Computed values

Within DFT (PBEsol), tetragonal K2IrCl2Br4 (I4/mmm, no. 139) is found to have a formation energy per atom of -1.12 eV atom⁻¹.
YNiSb (F-43m) (+1.6% biaxial strain in the (001) plane, other dimensions held) was studied in SCAN, where its strain energy Es equals 7.674 meV/atom and its avg. in-plane stress (+ = tension) equals 3.804 GPa.
Within HSE06 hybrid DFT, orthorhombic Ta3Mo5 (Imm2, no. 44) (at 4 GPa) is found to have a computed band gap of 0.00 eV.
Within GAM, rhombohedral ordered TiS0.5Se0.5Te (R3m, no. 160) (remark: doubtful: it includes the strain energy of another functional's geometry) is found to have a formation energy per atom of -0.44 eV atom⁻¹.
NaLiRaSnSe4 (I-4) (-0.8% biaxial strain in the (001) plane) was studied in DD-r2SCANH, where its computed minimum direct energy gap equals 3.541 eV and its median optical transition energy equals 7.035 eV.
Within Stillinger-Weber (force field), rhombohedral ordered Cd0.8Zn0.2Se0.2Te0.8 (R3m, no. 160) is found to have a second-order elastic constant C44 of 18.86 GPa, a polycrystalline Poisson's ratio ν (Hill average) of 0.300, a longitudinal wave speed cL in a polycrystal of 3.610 km/s, a transverse wave speed cT in a polycrystalline solid of 1.929 km/s and a Debye temperature from elastic wave velocities of 203.2 K.
trigonal Nb6C (P-31m, no. 162) (on the lattice of Zr6C) was studied in MS-PBEl, where its density of states N(E) averaged over approximately EF ± 0.2 eV equals 1.212 states/eV per atom.
rhombohedral FeNiMn2O6 (R3, no. 146) (on the lattice of FeNiTi2O6) was studied in SCAN, where its largest on-site spin moment equals 3.868 Bohr magnetons.
Within MACE-MPA-0 (machine-learned potential), tetragonal Lu2PBi (P4/nmm, no. 129) is found to have an atomic volume of 27.7 Å³/atom.
monoclinic Ag2YGaGeO6 (C2, no. 5) (at 1.5 GPa) was studied in HSE06 hybrid DFT, where its electron effective mass m* equals 0.46 m0.
Within PET-OMat-S (machine-learned potential), rhombohedral CuHfNS (R-3m, no. 166) is found to have a polycrystalline shear modulus in the Voigt-Reuss-Hill approximation of 51.17 GPa, a Young's modulus E in the Hill approximation of 136.9 GPa, a second-order elastic constant C11 of 216.1 GPa, a second-order elastic constant C12 of 141.7 GPa, a second-order elastic constant C13 of 87.25 GPa and a second-order elastic constant C33 of 207.3 GPa.
cubic FeAl (Pm-3m, no. 221) (+2% uniaxial strain along [110], other dimensions held) was studied in DFT-LDA, where its magnetization M equals 0.33 Bohr magnetons per atom.
monoclinic ScSb3Se4Te2 (Cm, no. 8) (-2% uniaxial strain along [010]) was studied in DFT-LDA, where its electron effective mass m* equals 0.29 m0.
Within PET-OMat-S (machine-learned potential), tetragonal FePd2Ni5 (I4/mmm, no. 139) (at 6 GPa) is found to have an atomic volume of 11.7 Å³/atom.
Within MS-PBEl, orthorhombic HgSn3TeSe3 (Amm2, no. 38) (on the lattice of PbSn3TeSe3) is found to have a density of states N(E) averaged over approximately EF ± 0.2 eV of 0.367 states/eV per atom.
orthorhombic Ag2O3 (Fdd2, no. 43) (-2% biaxial strain in the (100) plane) was studied in HSE06 hybrid DFT, where its computed band gap equals 1.72 eV.
Within r2SCAN+D3(BJ), triclinic C8H9NS (P-1, no. 2) is found to have a formation energy per atom of -0.10 eV atom⁻¹.
monoclinic AsS (C2/c, no. 15) (at 6 GPa) was studied in rev-vdW-DF2, where its atomic volume equals 20.0 Å³/atom. When AsS (C2/c) at ambient pressure is measured, the volume is 25.07 Å³/atom (diffraction).
Within M06-2X, rhombohedral Na3NO3Se (R3c, no. 161) is found to have a computed minimum direct energy gap of 6.465 eV.
tetragonal ordered CsSrP0.5As0.5 (P4mm, no. 99) was studied in HSE06 hybrid DFT, where its formation energy per atom equals -0.85 eV atom⁻¹.
Within WC, wurtzite ZnSe (remark: doubtful: it includes the strain energy of another functional's geometry) is found to have an energy relative to the rock-salt phase of -253.3 meV/atom.
α-Mg2C3 (at 12 GPa) was studied in DFT (PBEsol), where its electron effective mass m* equals 0.44 m0.
Within evGW0@r2SCAN, ZrTiO4 (P-421m) (+1% uniaxial strain along [001]) is found to have a computed minimum direct energy gap of 4.407 eV. Measurements on unstrained ZrTiO4 (alloy, Pbcn) find a band gap of 3.65 eV (diffuse reflectance at room temperature).
hexagonal LiB (P63/mmc, no. 194) was studied in r2SCAN meta-GGA (remark: doubtful), where its average band velocity magnitude at EF equals 5.269 10⁵ m/s.